Computed values

NiOS [R3m] was studied in PBE+D3(BJ), where its lattice parameter a equals 3.072 angstrom, its ρ equals 4.518 g/cm^3 and its average nearest-neighbor distance equals 2.053 angstrom.
Within PBE+U, pyroxene-type iron metagermanate is found to have a lattice parameter a of 9.924 angstrom, a b lattice parameter of 9.305 angstrom, a lattice parameter c of 5.281 angstrom and a conventional-cell β of 101.9 degrees. Experiment gives it a = 9.787, b = 9.132, c = 5.195 Å (powder, X-ray diffraction, on the paper's own axes).
Within PBE+D3(BJ), MgO₂Sn [P4mm] (at 1 GPa) is found to have a lattice parameter a of 3.856 angstrom, a lattice parameter c of 4.421 angstrom, a ρ of 4.422 g/cm^3, an average nearest-neighbor distance of 2.054 angstrom, a d_min(Sn–first shell) of 2.212 angstrom and a longest Sn–neighbour distance in the first coordination sphere of 2.212 angstrom.
Within GGA-PBE, HfTiBN [R3m] (-1% biaxial strain in the (0001) plane) is found to have a lattice parameter a of 3.159 angstrom, a lattice parameter c of 16.02 angstrom, a ρ of 9.039 g/cm^3, an average nearest-neighbor distance of 2.229 angstrom, a d_min(Ti–first shell) of 2.212 angstrom and a longest Ti–neighbour distance in the first coordination sphere of 2.238 angstrom.